Formula	Symmetry	Method	Remark	Result	observed
tetragonal MoGeBi	P-4m2	r²SCAN+rVV10	-	formation energy -0.04 eV atom⁻¹	-
Cu5TeS4	Pm	r²SCAN	-	mean atomic volume 18.4 Å³ per atom	-
hexagonal BaTa3Zn5	P6mm	r²SCAN	the magnetic order is undecided	maximum on-site magnetic moment 0.14 μB; magnetisation μ0M 0.01 T; spin polarization ratio at the Fermi energy (absolute value) 2 %; energy advantage of parallel spin alignment over the best alternative arrangement 2 meV per magnetic atom	-
Fe11Co2Rh3	Pm-3m	r²SCAN	-	formation energy -0.16 eV atom⁻¹	-
Mg3TiO5	P-1	r²SCAN	-	mean atomic volume 10.3 Å³ per atom	-
BiIn2Te4	I4/m	r²SCAN+rVV10	-	maximum on-site magnetic moment 0.43 μB; magnetisation μ0M 0.00 T; energy advantage of parallel spin alignment over the best alternative arrangement -5 meV per magnetic atom	-
alpha-selenium dioxide	-	r²SCAN	-	mean atomic volume 15.2 Å³ per atom	volume 14.75 Å³/atom (286 K, diffraction)
tetragonal Be3SiB2	P42/nmc	r²SCAN	-	incompressibility 163 GPa	-
cubic Fe4SiCl12F4	F-43m	r²SCAN+U+rVV10	-	mean atomic volume 23.4 Å³ per atom	-
tetragonal MnCo	P4/nmm	r²SCAN	-	mean atomic volume 12.3 Å³ per atom	-
orthorhombic Ti6AlC4	Cmcm	PBEsol+DMFT at 600 K with a fixed double counting, paramagnetic	-	computed paramagnetic-phase band gap from dynamical mean-field theory 0.0 eV; DFT+DMFT mass enhancement factor 1.15; Sommerfeld coefficient γ per formula unit from DMFT 14.3 mJ/(mol K²); largest single-axis instantaneous local moment from dynamical mean-field theory 1.60 μB; largest long-lived local moment of the paramagnet along a single axis from dynamical mean-field theory 0.17 μB	-
monoclinic Ga2Ti7O6	C2/m	r²SCAN	-	mass density 5.34 g/cm3; E_hull (compound itself excluded from the hull) -12 meV per atom; atomization energy per atom 6.05 eV atom⁻¹; total density of states (TDOS) at EF 0.33 per eV per atom	-
NiMo2O6	P42/mnm	HSE	-	formation energy -1.81 eV atom⁻¹	-
tetragonal V4ZnSi3	I4/mcm	r²SCAN	the magnetic order is undecided	maximum on-site magnetic moment 0.07 μB; magnetisation μ0M 0.04 T; spin polarization ratio at the Fermi energy (absolute value) 2 %; energy advantage of parallel spin alignment over the best alternative arrangement 0.0 meV per magnetic atom	-
Mg2O	P-6m2	r²SCAN	-	formation energy -1.72 eV atom⁻¹	-
triclinic boron sulfide (B2S3)	P1	r²SCAN	-	mass density 0.82 g/cm3; E_hull (compound itself excluded from the hull) 28 meV per atom; atomization energy per atom 4.72 eV atom⁻¹	B2S3 (monoclinic, P21/c): density 1.93 g/cm³; B2S3 (phase not stated): cohesive energy 4.4 eV per atom (heats of formation)